Simulation summary

pyrite PtP2
functional: DFT (LDA)
volume: 15.2 Å³ per atom
experiment: volume = 15.40 Å³/atom (diffraction)

TiAl3-type InPd3
functional: LDA (VWN)
density of states within about 0.2 eV of the Fermi level: 0.427 states/eV per atom
mean Fermi velocity: 6.156 10⁵ m/s